Simulation summary

B2 F3 Gd3 O6 (310) in C2/c by r²SCAN => ionization energy 6.98 eV
ZnScGaO4 in R3m by DD-RSH-CAM with spin-orbit coupling => theoretical band gap Eg 5.64 eV
Sc-Cu-Al compound ScCu₃Al₂ in P6₃/mmc by r²SCAN => V/N 14.5 Å³/atom
BiSe2 in R-3m, (11-26) surface by r2SCAN+D4 => surface formation energy 0.12 J/m2
lithium lanthanum nickel oxide LiLa₄NiO₈ in Cmmm by r²SCAN => density 6.86 g/cm³, formation energy with respect to competing phases -40 meV atom⁻¹, E_coh 6.31 eV atom⁻¹
scandium tungsten silicide ScWSi in Pnma by r2SCAN+rVV10 => V/N 16.7 Å³/atom
Li24FeNb7O28 in P1 by HSE => theoretical band gap Eg 1.46 eV
calcium bismuth fluoride Ca₂BiF₂ in I4/mmm by r²SCAN => formation energy -2.94 eV atom⁻¹
ScInSe3 in Cmc21 by r2SCAN+rVV10 => shear modulus 16 GPa, Young's modulus of elasticity 42 GPa
barium aluminum oxide Ba₃AlO₅ in I4/mcm by r2SCAN+rVV10 => V/N 16.7 Å³/atom
Cu3Au-type ScPt₃ by revTPSS => V/N 15.5 Å³/atom; vs measured: volume = 15.50 Å³/atom (diffraction)
LiCuO in I4/mmm by r²SCAN => formation energy -1.31 eV atom⁻¹; vs measured: formation enthalpy = -391.9 kJ/mol (powder, 298 K, oxide melt drop solution calorimetry)
I4 K1 Nb1 O1 in C2 by r²SCAN => ion-clamped dielectric constant (r²SCAN) 5.88
lanthanum ruthenium germanide La₃RuGe₃ in Cmcm by r²SCAN (remark: the magnetic order is undecided) => magnetization M 0.06 μB per atom
zinc manganese oxide Zn₂MnO₄ in Pbam by HSE => theoretical band gap Eg 3.23 eV
lanthanum gallium oxide La₃GaO₆ in Cmc2₁, Arᵢ by r2SCAN, against HSE06's band edges => donor level below the CBM 4.17 eV, EA − EV 4.40 eV, trap depth of the deepest defect level, relative to the nearest band edge 1.31 eV